CsHoCdTe3 (Cmcm): calculated and measured properties

Density
- calculated, r2SCAN+rVV10: 6 g/cm³
- calculated, r2SCAN meta-GGA: 5.77 g/cm³
- calculated, DFT (PBE): 5.64 g/cm³
- expt.: 5.977 g/cm³ (orthorhombic, X-ray density)

Volume
- calculated, r2SCAN meta-GGA: 38.07 Å³/atom
- calculated, r2SCAN+rVV10: 36.6 Å³/atom
- calculated, DFT (PBE): 38.95 Å³/atom
- expt.: 36.72 Å³/atom (293 K, diffraction)